Calculated properties

formula  symmetry  measured  functional  modulus of rigidity (G) [GPa]  Young's modulus of elasticity [GPa]  transverse contraction ratio  mass density [g/cc]  inverse volume compressibility [GPa]  A^U
Zn4GaAl4  I4/mmm  -  r2SCAN  20.1  55.9  0.39  5.23  85.1  0.61
Ag3Zn2Ga3  P-1  -  r2SCAN  15.9  44.2  0.39  8.26  55.2  5.9
TaNiRuPt  Pmmm  -  r2SCAN  142  363  0.28  15.8  273  0.46
Ti2AuAl  P4/mmm  -  r2SCAN  62.4  163  0.30  8.13  137  1.8
Nb2VCo9  P4/mmm  -  r2SCAN  109  282  0.30  9.19  229  1.5
La4PdS7  C2/m  -  r2SCAN  24.6  65.7  0.34  4.92  64.3  2.1
Na3WO4Cl  P4/nmm  -  r2SCAN  24.1  60.2  0.25  3.95  39.9  0.07
Mn2CoAl2B2  Cmmm  -  r2SCAN  137  313  0.14  5.72  145  0.27
Cu2ZnGeSe2S2  Fmm2  -  r2SCAN  33.3  86.9  0.31  5.04  74.9  0.80
Ta4W3Cr  P4/mmm  -  r2SCAN  78.2  211  0.35  16.8  233  0.16
TiV2Pd  Ama2  -  r2SCAN  75.4  193  0.28  7.26  147  0.21
Dy2HfS5  Pnma  -  r2SCAN  51.0  129  0.27  6.84  93.2  0.09
TiTaC2  R-3m  -  r2SCAN  223  536  0.20  9.86  298  0.04
laffittite (AgHgAsS3)  -  density 6.15 g/cm³ (laffittite, calculated from lattice parameters, X-ray)  r2SCAN  15.6  40.9  0.31  5.85  34.9  1.1
Au2MnAl  P4/mmm  -  r2SCAN  40.0  109  0.36  12.3  133  2.6
petedunnite (CaZnSi2O6)  -  bulk modulus 109.6 GPa (single crystal, high-pressure single-crystal X-ray diffraction)  r2SCAN  61.9  158  0.28  3.85  112  0.45
Y5Ir2Pb  I4/mcm  -  r2SCAN  22.4  60.2  0.34  8.31  63.4  0.31
Mg2Rh2Ga  P4/mbm  -  r2SCAN  51.9  136  0.31  6.58  112  0.60
dirubidium trisulfide  Cmc21  density 2.68 g/cm³  r²SCAN+rVV10  9.8  24.9  0.28  3.01  18.4  0.52
Zr6In5Al  Immm  -  r2SCAN  57.1  144  0.26  7.39  102  0.76
ThTc2  P63/mmc  -  r2SCAN  10.8  31.7  0.47  12.3  169  12
strontium nitride fluoride  R-3m  -  r2SCAN  37.9  94.2  0.24  4.59  59.9  0.24
cesium hexafluoroaurate(V)  R-3  -  r2SCAN  6.1  16.2  0.32  5.18  15.1  4.0
Ba3Zn2  P4/mmm  -  r2SCAN  11.8  28.6  0.21  4.52  16.6  0.08